DFT results

Calculations on Al3N2As (I-4m2) with DFT (PBEsol) (remark: without LO-TO splitting) yield a top optical phonon of 607 cm-1.
With r²SCAN+D3(BJ), we obtain for monoclinic AgAsCO (P2$_1$/m, No. 11) a density of 4.287 g/cm³, a mean distance to the nearest neighbour of 1.668 Å, a lattice constant a of 4.603 Å, a lattice constant b of 5.788 Å, a β of the conventional cell of 100.5 ° and a mean distance from the As site to its first shell of neighbours of 1.803 Å.
With PET-OMat-S (machine-learned potential), we obtain for trigonal Mg$_2$CdP$_2$ (P3m1, No. 156) an elastic constant C44 of 23.84 GPa, a Poisson's ratio (Hill average) of 0.346, a longitudinal speed of sound in a polycrystal of 5.002 km/s, a transverse speed of sound in a polycrystal of 2.425 km/s and an elastic Debye temperature of 297.9 K.
With hybrid DFT (HSE06), we obtain for hexagonal Hf$_2$AlB$_6$ (P6/mmm, No. 191) a lowest optical phonon at the zone centre (negative if imaginary) of 190.9 cm⁻¹.
With WC, we obtain for monoclinic Si$_2$Te$_5$ (C2/m, No. 12) (remark: doubtful: it includes the strain energy of another functional's geometry) an energy of formation of 0.14 eV/atom.
With CHGNet 0.3.0 (machine-learned potential), we obtain for W8Hg (I4/mmm) (+3.6% uniaxial strain along [001]) a lowest optical phonon at the zone centre (negative if imaginary) of 57.16 cm⁻¹.
Calculations on rhombohedral KScSeTe (R3m, No. 160) with MACE-MPA-0 (machine-learned potential) (remark: without LO-TO splitting) yield a top optical phonon of 235 cm-1.
With MACE-MPA-0+D3(BJ) (machine-learned potential), we obtain for Ba2LaBiO6 (Fm-3m) a volume of 17.4 Å³/atom.
With DFT (PBEsol), we obtain for orthorhombic LuCN$_2$F (Cmcm, No. 63) a bulk modulus of 97 GPa.
With PET-OMat-S+D3(BJ) (machine-learned potential), we obtain for rhombohedral Ga$_2$Al$_2$BAs$_5$ (R3m, No. 160) a lowest optical phonon at the zone centre (negative if imaginary) of 42.72 cm⁻¹.
With DFT-LDA, we obtain for defect chalcopyrite CdAl2Te4 (I-4) an energy of formation of -0.41 eV/atom.
With hybrid DFT (HSE06), we obtain for rhombohedral CrNiO$_3$ (R$\bar{3}$, No. 148) (remark: doubtful) a theoretical smallest direct gap of 2.135 eV.
Calculations on zinc blende mercury(II) selenide (-1% biaxial strain parallel to (110)) with hybrid DFT (HSE06) yield a volume of 29.3 Å³/atom. Experimentally, unstrained HgSe (F-43m) has a volume of 27.98 Å³/atom (diffraction).
With vdW-DF-cx, we obtain for tetragonal BaYLiAg (I4/mmm, No. 139) an energy of formation of -0.08 eV/atom.
Calculations on ScGaAl2N4 (P3m1) with DFT (PBEsol) yield a bulk modulus of 179 GPa.
Calculations on rhombohedral BaPdNiAl (R3m, No. 160) with r²SCAN+rVV10 yield an energy of formation of -0.47 eV/atom.
Calculations on trigonal ZrCo$_2$P$_2$ (P$\bar{3}$m1, No. 164) (under 3 GPa) with DFT (PBEsol) yield a density of states within about 0.2 eV of the Fermi level of 0.815 states/eV per atom.
With mBJ, we obtain for rhombohedral Al$_2$PSb (R3m, No. 160) (+2.25% [0001] uniaxial strain) a theoretical smallest direct gap of 1.162 eV.
Calculations on triclinic Ag$_4$Zn$_2$Si$_2$Se$_7$S (P1, No. 1) with DFT (PBEsol) yield an energy of formation of -0.37 eV/atom.
Calculations on tetragonal LaYV$_2$O$_8$ (I$\bar{4}$m2, No. 119) with r²SCAN+D3(BJ) (remark: doubtful) yield a hole mass (harmonic mean over directions) of 1.565 m_e.
With DFT (PBEsol), we obtain for orthorhombic Ca$_4$NPTe (Cmcm, No. 63) a transverse speed of sound in a polycrystal of 3.277 km/s and an elastic Debye temperature of 377.7 K.
With DFT (r2SCAN), we obtain for monoclinic Ca$_4$N$_4$SeS (C2, No. 5) a mean distance from S to its 6 nearest neighbours of 2.823 Å and a mean distance from Se to its 6 nearest neighbours of 2.883 Å.
With r²SCAN+D3(BJ)-ATM, we obtain for rhombohedral Ca$_2$CdSeO$_6$ (R$\bar{3}$, No. 148) an energy of formation of -1.96 eV/atom.
Calculations on orthorhombic CaLuGaSi (Amm2, No. 38) with DFT (r2SCAN) yield a phonon-limited resistivity at 300 K of 59.5 μΩ cm.